Computed values

Crystal, Symmetry, System, measured, Functional, Remark, Result
L12 VPd3, -, -, "VPd3 (I4/mmm): longitudinal speed of sound 5.14 km/s (by ultrasonic measurement, on a polycrystal), transverse speed of sound 2.664 km/s (polycrystal, ultrasonic)", MACE-MPA-0 (machine-learned potential), -, longitudinal speed of sound in a polycrystal 5.416 km/s; transverse speed of sound in a polycrystal 3.009 km/s; elastic Debye temperature 404.9 K
Al1 Mg14 Sb1, "P-6m2, No. 187", -, -, SevenNet-l3i5 (machine-learned potential), -, volume 23 Å³/atom
Br4 Pb1 Sn1, "R-3m, No. 166", -, -, LDA, -, bulk modulus 21 GPa
TiTa, R-3m, -, -, SCAN, -, density of states within about 0.2 eV of the Fermi level 1.404 states/eV per atom; mean Fermi velocity 4.374 10⁵ m/s
orthorhombic strontium dihydride, -, -, "SrH2 (P63/mmc): bulk modulus 42.4 GPa (extrapolated to zero pressure from above about 7 GPa, at room temperature, by x-ray diffraction under compression, on a powder)", MACE-MPA-0 (machine-learned potential), -, bulk modulus 34 GPa
Fe7Co3Pd3Ni, P4mm, +3.6% biaxial strain in the (001) plane, -, GGA-PBE, -, strain normal to the (001) plane -5.373 %
Co1 Nb1 Si2, "P4/mmm, No. 123", -, -, PET-OMat-S (machine-learned potential), -, shear modulus (Hill average) 49.43 GPa; Young's modulus (Hill average) 135.5 GPa; Poisson's ratio (Hill average) 0.371; longitudinal speed of sound in a polycrystal 6.110 km/s; transverse speed of sound in a polycrystal 2.767 km/s; elastic Debye temperature 391.3 K
ordered Hg0.25Zn0.75Se, "P3m1, No. 156", -, -, GGA-PBE, -, electron effective mass 0.06 m_e
Pb7 S4 Se3, "R3m, No. 160", -, -, PET-OMat-S (machine-learned potential), -, formation energy -0.6 eV/atom
Al2 Co1 Cu1, "P4/mmm, No. 123", -, -, GGA-PBEsol, doubtful, Drude plasma energy (mean over directions) 5.449 eV; Drude plasma energy (in the basal plane) 5.122 eV
2H-WSSe, -, -, "WSSe (P3m1): optical gap 1.84 eV (film, 1 layer, photoluminescence band centre)", GW (G0W0@PBE), -, calculated band gap 1.1 eV
ScGeSbTe4, I-4m2, -, -, GGA-PBEsol, -, lattice constant a 5.942 Å; lattice constant c 11.68 Å; density 6.041 g/cm³; mean distance to the nearest neighbour 2.889 Å
Al3 Ga1 In2 N6, "Cm, No. 8", ε_biax = -2.4% in the (001) plane, -, GGA-PBE, -, longest distance from Ga to its first shell of neighbours 2.028 Å; strain normal to the (001) plane 1.834 %
ordered HfS1.75Se0.25, "R3m, No. 160", -, -, optB88-vdW, -, electron effective mass 0.28 m_e
Nb2 Se8 Ta1 V1, "Cmmm, No. 65", -, -, r²SCAN, doubtful: it includes the strain energy of another functional's geometry, formation energy -0.8 eV/atom
Hf3TiO8, I-42m, -1.2% uniaxial strain along [110], -, PET-MAD-S 1.6 (machine-learned potential), -, "energy relative to the unstrained cell 0.341 meV/atom; uniaxial stress, positive in tension -0.678 GPa"
Al1 Pt3 Sn1 Zn3, "Amm2, No. 38", under 12 GPa, -, GGA-PBEsol, -, density of states within about 0.2 eV of the Fermi level 0.282 states/eV per atom
Mo1 N1 Ta1, "P4/nmm, No. 129", ε_biax = -2.25% in the (110) plane, unstrained Mo1 N1 Ta1 (P4/nmm): volume 12.34 Å³/atom (diffraction), r²SCAN, -, volume 12 Å³/atom
Ir3 Si1, "Pm-3m, No. 221", -, -, SevenNet-l3i5 (machine-learned potential), -, shear modulus (Hill average) 92.03 GPa; Young's modulus (Hill average) 253.6 GPa; elastic constant C11 437.6 GPa; elastic constant C12 299.6 GPa; elastic constant C44 111.6 GPa; Poisson's ratio (Hill average) 0.378
O8 Sc1 Si2 Ta1, "I-4m2, No. 119", ε_biax = +0.75% in the (110) plane, -, GGA-PBE, -, calculated smallest direct gap 3.948 eV
Ba2 Hf1 Te6 Zr1, "P-3m1, No. 164", -, -, GGA-PBE, -, formation energy -1.2 eV/atom
B2 ScAg, -, -, -, r²SCAN, without LO-TO splitting, highest zone-center phonon 166 cm-1
Cu2Ga2HfSnO8, Imm2, -, -, LDA, -, magnetic moment 0.0 μB/atom
ordered AlAs0.5Sb0.5, "R3m, No. 160", -, -, GGA-PBE, doubtful: it includes the strain energy of another functional's geometry, formation energy -0.3 eV/atom
Hf2 O8 Si1 V1, "P-4m2, No. 115", under 1.5 GPa, -, GGA-PBEsol, -, magnetic moment 0.1 μB/atom
C1 In1 Nb1 S1, "R3m, No. 160", -, -, PET-OMat-S (machine-learned potential), -, bulk modulus 58 GPa
strontium titanium oxide, "P4mm, No. 99", -, -, MACE-MPA-0+D3(BJ) (machine-learned potential), -, energy relative to the Pm-3m structure -0.19 meV/atom
Cl1 P1 Zr1, "P3m1, No. 156", ε_biax = +1.2% in the (0001) plane, -, PBE+D3(BJ), -, lattice constant a 3.700 Å; lattice constant c 5.868 Å; density 3.764 g/cm³; mean distance to the nearest neighbour 2.580 Å; shortest distance from Cl to its first shell of neighbours 2.723 Å; longest distance from Cl to its first shell of neighbours 2.723 Å
LaAgO3, Pm-3m, at 5 GPa, -, rSCAN, -, volume 13 Å³/atom
Mn1 Ni1 S2, "Fd-3m, No. 227", -, -, vdW-DF-cx, doubtful, density of states within about 0.4 eV of the Fermi level 0.620 states/eV per atom; spin polarisation near the Fermi level -1.34 %; largest spin moment on one atom 3.417 μB
F4 I1 P1, "P4/nmm, No. 129", -, -, PET-MAD-S 1.6 (machine-learned potential), -, volume 21 Å³/atom
ordered Ge0.25Si0.75O2, "C2, No. 5", "ε = -2.4% along [100], all other strain components zero", -, HSE06@PBE, -, calculated smallest direct gap 6.570 eV